DFT results

crystal; symmetry; case; expt.; theory; average volume per atom [Å³ per atom]
K; Im-3m; +1% biaxial strain in the (001) plane; unstrained K (Im-3m): volume 75.62 Å³/atom (diffraction); AM05; 74.5
α-MoTe2; -; -; volume 24.96 Å³/atom (diffraction); r²SCAN+rVV10; 25.7
Sr2TaNbO7; #8; -; -; MACE-MPA-0+D3(BJ) (machine-learned potential); 18.1
Zr3NbC2N2; #187; -; -; r²SCAN-L; 12.1
ε-Bi2O3; #56; under biaxial strain of +1.5% in the (100) plane; unstrained Bi2O3 (Pccn): volume 17.62 Å³/atom (293 K, diffraction); GGA-PBEsol; 17.8
BaCdCu2P2; P-3m1; -; -; r²SCAN+SOC; 19.4
Ta2Mo; #164; -; -; EAM (force field); 17.1
HfSnS4; #164; -; -; LDA; 21.2